MnP2GeSe6 [C2] / rev-vdW-DF2 / mean interlayer spacing ⟨d⟩: 6.705 Å
MgZn2Te3 [Pmm2], neutral Zn interstitial, 24-atom cell, from the pure elements / GGA-PBEsol (remark: doubtful: it includes the strain energy of another functional's geometry) / formation energy: 1.48 eV
CsTlClI(110) [P4mm, #99], film 6.8 angstroms in thickness / GGA-PBEsol / electron affinity χ: 1.64 eV
B20 PtAl [P213], neutral Pt vacancy, 32-atom cell / SCAN (remark: doubtful) / density of states within about 0.4 eV of the Fermi energy: 0.185 states/eV per atom
ordered Hf0.5Zr0.5N(11-20) [P-6m2, #187], film 4.7 angstroms in thickness / r²SCAN / surface energy σ: 2.64 J/m2
InAs (indium arsenide), slab cut parallel to the (110) plane, film thickness ~9 Å / revTPSS / ionization potential: 4.93 eV
YSi2NbO8 [I-4m2, #119], Ga substitutional on Si (Ga_{Si}) (site 1 of 2), 25% Ga-doped / GGA-PBE / computed widest DOS gap near the Fermi level E_F: 2.414 eV / computed energy of the lowest unoccupied state relative to the highest occupied state: 0.000 eV
LaSO(110) [Cmce, #64], film 10.7 angstroms in thickness / GGA-PBE (remark: doubtful: it includes the strain energy of another functional's geometry) / surface energy σ: 0.90 J/m2
ordered Zr0.5Ti0.5N(11-20) [P-6m2, #187], film 6.2 angstroms in thickness / GGA-PBEsol / surface energy σ: 2.86 J/m2
alpha-copper indium diselenide(110), film 4.2 angstroms in thickness / GGA-PBE / electron affinity χ: 4.09 eV; vs experiment: CuInSe2 (I-42d): electron affinity = 4.58 eV
TiCuAl4 [I4/mmm], Pb substituting for Al, 1 in 16 / GGA-PBE (remark: doubtful) / density of states within about 0.4 eV of the Fermi energy: 0.663 states/eV per atom
ordered In0.5Ga0.5Se0.5Te0.5 [P-6m2, #187], As substitutional on Te (As_{Te}), sublattice concentration 1/8 / PBE+D3 (remark: doubtful: it includes the strain energy of another functional's geometry) / substitution energy: 0.74 eV
AgCuS (silver copper sulfide) [Cmcm, #63], (010) surface plane, film 6.7 angstroms in thickness / GGA-PBEsol / surface energy σ: 0.39 J/m2
CdMgO2 [P3m1], neutral Mg-on-Cd antisite, 36-atom cell / GGA-PBE / average outward relaxation of the first-neighbor shell around the defect: -0.193 Å / greatest distance moved by any host atom: 0.231 Å
ordered In0.5Ga0.5P0.5As0.5(11-20) [R3m, #160], film 8.1 angstroms in thickness / WC / surface energy σ: 0.57 J/m2
CaMg2Sb2(0001) [P-3m1, #164], film 7.5 angstroms in thickness / PBE+D3(BJ) / ionization potential: 3.98 eV
CdZn2O3(010) [Imm2, #44], film 20.0 angstroms in thickness / HSE06@PBE / computed bandgap energy: 1.72 eV
ordered In0.4Al0.6As0.2Sb0.8 [Cm, #8], neutral Sb-on-Al antisite defect (Sb_{Al}) (site 2 of 3), 30-atom host supercell / PBEsol+D3 / computed energy of the lowest unoccupied state relative to the highest occupied state: 0.000 eV
GeSi2N4 [P21/m, #11], neutral N interstitial (N_{i}), 28-atom host supercell / GGA-PBE / computed widest DOS gap near the Fermi level E_F: 1.593 eV / computed energy of the lowest unoccupied state relative to the highest occupied state: 0.991 eV
InGaO3 [R3c] / r²SCAN / V/N: 11.0 Å³ per atom; vs experiment: InGaO3 (P63/mmc): volume = 11.42 Å³/atom (diffraction)
SnP2O6 [R3], Si substituting for P (site 1 of 2), 12.5% Si / HSE06@PBE / computed widest DOS gap near the Fermi level E_F: 2.072 eV / computed energy of the lowest unoccupied state relative to the highest occupied state: 2.072 eV / M_tot per cell: 1 μ_B / maximum local spin moment: 0.141 μ_B
CaHfIrZn(110) [F-43m, #216], film 9.4 angstroms in thickness / GGA-PBEsol / surface energy σ: 0.92 J/m2
B1 potassium iodide(001), film 10.5 angstroms in thickness / SCAN / ionization potential: 5.95 eV; vs experiment: KI (Fm-3m): ionisation energy = 7.19 eV (photoelectric threshold)
ZrO2 (zirconia) [P42/nmc, #137], (101) surface plane, film 11.8 angstroms in thickness / HSE06@PBE / ionization potential: 7.99 eV
ordered TiTa0.5Nb0.5Al6 [Pmmm, #47] / optB88-vdW / density of states within about 0.4 eV of the Fermi energy: 0.316 states/eV per atom
ordered Mg0.5Zn0.5Se [R3m, #160], Ga substitutional on Zn (Ga_{Zn}), sublattice concentration 1/7 / GGA-PBE / computed widest DOS gap near the Fermi level E_F: 1.175 eV / computed energy of the lowest unoccupied state relative to the highest occupied state: 0.000 eV
LiFeSSe(11-20) [P3m1, #156], film 7.0 angstroms in thickness / DFT-LDA (remark: doubtful) / density of states within about 0.2 eV of the Fermi energy: 0.774 states/eV per atom
LiAg2Au [Fmmm] / DFT-LDA / unit-cell parameter a: 5.535 Å / unit cell dimension b: 5.540 Å / unit cell dimension c: 8.033 Å / mass density: 11.32 g/cm3 / average nearest-neighbor distance: 2.767 Å / average distance between Ag and its 12 nearest neighbours: 2.793 Å
GaAlNP [P3m1] / PET-OMat-S (machine-learned potential) / G_VRH: 60.26 GPa / isotropic Young's modulus in the Voigt–Reuss–Hill (VRH) scheme: 152.9 GPa / elastic stiffness constant C11: 191.6 GPa / elastic stiffness constant C12: 63.26 GPa / elastic stiffness constant C13: 64.72 GPa / elastic stiffness constant C33: 227.6 GPa
MoSSe [P-3m1], sheet, 5 layers / vdW-DF-cx (remark: doubtful) / ionization potential: 4.81 eV
Ge2Si(11-20) [P3m1, #156], 4.0-Å-thick slab passivated with hydrogen / r²SCAN (remark: doubtful: it includes the strain energy of another functional's geometry) / γ (relative to bulk and molecular H2): 0.256 J/m2
Ta2WMo2(010) [Fmmm, #69], film 9.1 angstroms in thickness / r²SCAN (remark: doubtful: it includes the strain energy of another functional's geometry) / surface energy σ: 2.87 J/m2